Simulation summary

| compound | symmetry | system | functional | result | lab value |
|---|---|---|---|---|---|
| VW₂Si₆ | #71 | - | PBEsol | cell length a 3.184 angstrom; b-axis lattice constant 7.809 angstrom; lattice parameter c 9.521 angstrom; mass density 8.236 g cm⁻³; mean nearest-neighbour distance 2.569 angstrom; shortest interatomic distance 2.548 angstrom | - |
| LaIrSi3 | I4mm | Sr substituting for La, 1 in 5 | r2SCAN | cell length a 4.281 angstrom; lattice parameter c 9.909 angstrom; doped-site bond distance d_avg, averaged over the 17 nearest neighbours 3.281 angstrom; change in average atomic volume 0.103 % | - |
| NaFeO2 | R-3m | - | LDA | cell length a 2.865 angstrom; lattice parameter c 15.25 angstrom; mass density 5.095 g cm⁻³; mean nearest-neighbour distance 2.010 angstrom; shortest interatomic distance 1.922 angstrom | a = 3.03, c = 15.96 Å (F5_1 type); NaFeO2 (phase not stated): density = 4.05 g/cm³ |
| ScGa₂AlO₆ | #146 | - | PBE | cell length a 5.093 angstrom; lattice parameter c 13.58 angstrom | - |
| AgAl₃ | #12 | - | PBEsol | cell length a 4.993 angstrom; b-axis lattice constant 2.894 angstrom; lattice parameter c 9.158 angstrom | - |
| Ba₂SrSn₃O₉ | #164 | N-for-O substitution (4-fold site), site fraction 1/18 | r2SCAN | cell length a 5.826 angstrom; lattice parameter c 7.151 angstrom; doped-site bond distance d_avg, averaged over the 2 nearest neighbours 2.097 angstrom; change in average atomic volume 0.766 % | - |
| TiS | - | (10-10) film, about 8 Å thick | PBE | cell length a 3.259 angstrom; b-axis lattice constant 6.465 angstrom; mean nearest-neighbour distance 2.398 angstrom; vertical distance between the top and bottom atoms 7.535 angstrom | - |
| Sr2TiO4 | Immm | under -0.75% of biaxial strain in the (100) plane | PBEsol | cell length a 3.842 angstrom; b-axis lattice constant 3.888 angstrom; lattice parameter c 12.40 angstrom | - |
| KLaF4 | Pmn21 | Na substituting for K, 1 in 4 | PBEsol | cell length a 3.812 angstrom; b-axis lattice constant 6.756 angstrom; lattice parameter c 7.288 angstrom; doped-site bond distance d_avg, averaged over the 5 nearest neighbours 2.370 angstrom; change in average atomic volume -2.647 % | - |
| Ba₂HfZrO₆ | #123 | - | r2SCAN | cell length a 4.184 angstrom; lattice parameter c 8.371 angstrom | - |
| Mg₂CdZnTe₄ | #156 | - | PBE | cell length a 4.556 angstrom; lattice parameter c 15.00 angstrom | - |
| HfC | #139 | at a (001) biaxial strain of +1% | PBEsol | cell length a 3.289 angstrom; lattice parameter c 4.586 angstrom | - |
| ottemannite Sn₂S₃ | - | - | PBEsol | cell length a 8.774 angstrom; b-axis lattice constant 3.779 angstrom; lattice parameter c 13.80 angstrom | a = 8.878, b = 3.751, c = 14.02 Å (diffraction, on the paper's own axes) |
| MgMn₂O₄ | #70 | Co-for-Mn substitution, site fraction 1/8 | PBEsol | cell length a 7.948 angstrom; b-axis lattice constant 8.127 angstrom; lattice parameter c 9.118 angstrom; doped-site bond distance d_avg, averaged over the 4 nearest neighbours 1.901 angstrom; change in average atomic volume -1.929 % | - |
| ordered Ba₀.₂₅Sr₀.₇₅F₂ | #221 | Lu-for-Sr substitution, site fraction 1/6 | PBEsol | cell length a 5.829 angstrom; doped-site bond distance d_avg, averaged over the 8 nearest neighbours 2.272 angstrom; change in average atomic volume -1.616 % | - |
| LaIrP | #109 | - | PBEsol | cell length a 4.119 angstrom; lattice parameter c 14.19 angstrom; mass density 9.988 g cm⁻³; mean nearest-neighbour distance 2.608 angstrom; shortest interatomic distance 2.371 angstrom | a = 4.149, c = 14.278 Å (X-ray diffraction) |
| Zr₂CS MAX phase | #194 | Hf-for-Zr substitution, doped with 6.25% hafnium | r2SCAN | cell length a 3.425 angstrom; lattice parameter c 12.18 angstrom; doped-site bond distance d_avg, averaged over the 3 nearest neighbours 2.288 angstrom; change in average atomic volume -0.256 % | - |
| KLi₄NbO₅ | #2 | - | PBEsol | cell length a 5.758 angstrom; b-axis lattice constant 5.886 angstrom; lattice parameter c 8.184 angstrom | a = 8.169, b = 5.922, c = 5.897 Å (single crystal, X-ray diffraction, on the paper's own axes) |
| VSi₂ | #151 | Zn-for-Si substitution, site fraction 1/18 | r2SCAN | cell length a 4.544 angstrom; lattice parameter c 6.339 angstrom; doped-site bond distance d_avg, averaged over the 10 nearest neighbours 2.585 angstrom; change in average atomic volume 0.806 % | - |
| In₂GaAlN₄ | #6 | - | PBE | cell length a 5.469 angstrom; b-axis lattice constant 3.350 angstrom; lattice parameter c 5.865 angstrom | - |
| GaSb | Cmc21 | Sn substituting for Sb, under -1% of biaxial strain in the (10-10) plane, 25% Sn | PBEsol | cell length a 4.264 angstrom; b-axis lattice constant 7.482 angstrom; lattice parameter c 7.026 angstrom; doped-site bond distance d_avg, averaged over the 4 nearest neighbours 2.633 angstrom; change in average atomic volume -0.391 % | - |
| InGaS₃ | #155 | As-for-S substitution (site 1 of 2), site fraction 1/18 | PBEsol | cell length a 6.406 angstrom; lattice parameter c 17.10 angstrom; doped-site bond distance d_avg, averaged over the 4 nearest neighbours 2.652 angstrom; change in average atomic volume 1.433 % | - |
| NbWSe4 | Pm | - | PBE+D3(BJ) | cell length a 5.816 angstrom; b-axis lattice constant 3.358 angstrom; lattice parameter c 6.508 angstrom; mass density 8.115 g cm⁻³; mean nearest-neighbour distance 2.547 angstrom; average distance from Se to its 3 nearest neighbors 2.563 angstrom | - |
| β-Ge3N4 | P63/m | - | PBE | cell length a 8.122 angstrom; lattice parameter c 3.111 angstrom; mass density 5.118 g cm⁻³; mean nearest-neighbour distance 1.852 angstrom; shortest interatomic distance 1.850 angstrom | a = 8.028, c = 3.077 Å (β); Ge3N4 (phase not stated): density = 5.25 g/cm³ (300 K) |